DFT results

Formula, Symmetry, Functional, Remark, Calculated electronic band gap [eV], expt.
defect chalcopyrite HgGa2S4, I-4, DD-r²SCANH with spin-orbit coupling, -, 3.0, band gap = 2.79 eV
Ba2ErSbO6, Fm-3m, r²SCAN0, 4f levels left out, 7.2, -
Pt5Cu2Sn, #55, r2SCAN meta-GGA, -, 0.0, -
chalcopyrite CuGaS2, -, an optimally tuned hybrid with spin-orbit coupling, -, 2.3, "band gap = 2.53 eV (with an exciton binding energy of 29 meV added, extrapolated to 0 K, by photoluminescence, on a single crystal)"
CaMg3O4, #44, r2SCAN meta-GGA, -, 3.6, -
Gd4SiS3, #166, HSE06 hybrid DFT, -, 0.0, -
CuInSeS, #24, HSE06 hybrid DFT, -, 1.1, "CuInSeS (alloy, I-42d): band gap = 1.2 eV"
In2Ga4O9, #165, HSE06 hybrid DFT, -, 3.8, -
Zn2SiSe4, #121, HSE06 hybrid DFT, -, 3.2, -
HfWSi, Pnma, vdW-DF-cx, -, 0.0, -
beta-Al2TiO5, -, r²SCANh, -, 4.4, -
CaSiF6, Fm-3m, HSE06 hybrid DFT, -, 9.7, -
Cu4TiS4, #121, r²SCANh, -, 2.2, -
Ca2PdGa3, Cm, r2SCAN meta-GGA, -, 0.0, -
Mg3Pt5, #65, r2SCAN meta-GGA, -, 0.0, -
Ca4Nb2O9, P-3c1, G0W0 with spin-orbit coupling, -, 6.3, -
Na2ZnSiO4, #7, r²SCANh, -, 4.8, -
AgGa5S8, P-42m, DD-RSH-CAM with spin-orbit coupling, -, 2.9, -
TlLaTe4, #125, HSE06 hybrid DFT, -, 0.8, -
Sr2Hf7O16, #148, HSE06 hybrid DFT, -, 6.2, -
CaRhAs2, #62, r²SCAN+rVV10, -, 0.0, -
ordered In0.75Al1.25O3, #230, HSE06+D3, -, 4.5, -
Li8TaO6, P-1, HSE06 hybrid DFT, -, 1.7, -
K2SnAs2S6, #147, HSE06 hybrid DFT, -, 1.9, "band gap = 1.89 eV (powder, diffuse reflectance)"
SrMg2N2, #164, r2SCAN meta-GGA, -, 2.4, -
RbAl(SeO4)2, P-3m1, HSE06 hybrid DFT, -, 5.2, -
scheelite-type NaYMo2O8, #82, an optimally tuned hybrid with spin-orbit coupling, -, 5.3, -
Ca2CuBe2P3, #194, r²SCANh, -, 0.5, -
Ca2AlTaO6, P21/c, DD-r²SCANH with spin-orbit coupling, -, 6.9, -
Ba4SI3, P2/c, r2SCAN meta-GGA, -, 0.0, -
Gd3AuO6, #2, r2SCAN meta-GGA, -, 2.2, -
Ba3(AsO4)2, #166, HSE06 hybrid DFT, -, 6.3, -